r2SCAN run on Cu [Fm-3m], no spin finished: volume = 11.4 Å³ per atom; vs measured: Cu (Fm-3m): volume 11.50 Å³/atom (diffraction)
r2SCAN run on tetragonal ReBe8Sn3Si4P16 [I-4] finished: density = 3.52 g/cm³, energy above competing phases = 91 meV/atom, cohesive energy = 4.06 eV/atom
r2SCAN run on monoclinic MgAg3Al [P21/c] finished: bulk modulus = 91 GPa
r²SCAN+rVV10 run on trigonal BaCu2SnS4 [P3121], (10-12) surface finished: surface energy = 0.69 J/m²
r2SCAN run on CuAu5Si [P4/mmm] finished: density = 15.17 g/cm³, energy above competing phases = 33 meV/atom, cohesive energy = 3.67 eV/atom, states at Fermi level = 0.29 per eV per atom
r2SCAN run on cubic Ti6Pt7Al16 [Fm-3m] finished: magnetic moment = 0.00 μB per atom
HSE06+D3 run on CdIn2GeSb4 [I-42m] finished: magnetic moment = 0.00 μB per atom
r²SCAN+rVV10 run on tetragonal BaSr3Ti4O12 [P4/mmm], (100) surface (remark: from the mean of two faces 3.1 eV apart; the crystal distorts in a learned potential) finished: semilocal ionisation energy = 5.17 eV, semilocal electron affinity = 2.93 eV
r2SCAN run on monoclinic HfZrO [P21/c] finished: formation energy = -1.94 eV per atom
r2SCAN run on monoclinic Co6Al19 [C2/m], Br at an interstitial site (remark: with one Al atom pushed out of its site) finished: volume that one added Br atom takes up = 13.9 Å³
r2SCAN run on monoclinic Ba8Nb7VO28 [Cm] finished: magnetic moment = 0.00 μB per atom
r²SCAN+rVV10 run on AgCuZrTe3 [C2/m] finished: density = 6.70 g/cm³, energy above competing phases = -7 meV/atom, cohesive energy = 4.03 eV/atom
the study of a defect in HSE06 (with r²SCAN's lattice and size correction) run on triclinic Hf7ZrO16 [P-1], vanadium atom occupying a Zr lattice site finished: defect's donor level by HSE06, below the conduction-band bottom = 4.07 eV, defect's acceptor level by HSE06, above the valence-band top = 2.31 eV, defect's deepest level by HSE06, from the nearer band edge = 2.31 eV
r2SCAN run on monoclinic Y2AgAl3 [Cm] finished: volume = 21.3 Å³ per atom
r2SCAN run on monoclinic BaAu2Zn3 [C2/m], (101) surface finished: work function = 3.30 eV
PBEsol run on orthorhombic LaSi [Cmcm] finished: formation energy = -0.79 eV per atom; vs measured: LaSi (Pnma): formation enthalpy -130 kJ/mol (298 K)
r2SCAN run on orthorhombic InV2O5 [Cmcm], (100) surface finished: surface energy = 1.08 J/m²
r2SCAN run on tetragonal MnNiAl2 [P4/mmm] finished: largest atomic moment = 3.00 μB, magnetisation = 0.65 T, size of the spin polarisation at Fermi level = 7 %, lead of parallel spins over the best other order = 12 meV per magnetic atom; vs measured: Ni0.5Mn0.5Al (alloy, Pm-3m): saturation moment per atom 0.385 μB (4 K, vibrating sample magnetometry)
r2SCAN run on tetragonal Er2CuGa [P4/mmm] (remark: 4f levels left out) finished: computed band gap = 0.00 eV
r2SCAN run on Th3InC2 [P63/mmc], (0001) surface finished: surface energy = 1.00 J/m²
a search for surface states (r²SCAN+rVV10) run on tetragonal In2SnTe [I-42d] (remark: may differ on a face or cut of like energy; a narrow gap among heavy atoms, without spin-orbit coupling) finished: computed reach of empty surface states into the gap = 0.00 eV, computed reach of filled surface states into the gap = 0.01 eV, computed part of the gap that surface states fill = 0.01 eV
r2SCAN run on Ti3SnO8 [Cmmm] finished: formation energy = -2.93 eV per atom
r²SCAN+rVV10 run on monoclinic Bi4Sb2S9 [C2/c], (11-1) surface finished: surface energy = 0.30 J/m²
r²SCAN+rVV10 run on orthorhombic RbPrCdTe3 [Cmcm] finished: volume = 37.0 Å³ per atom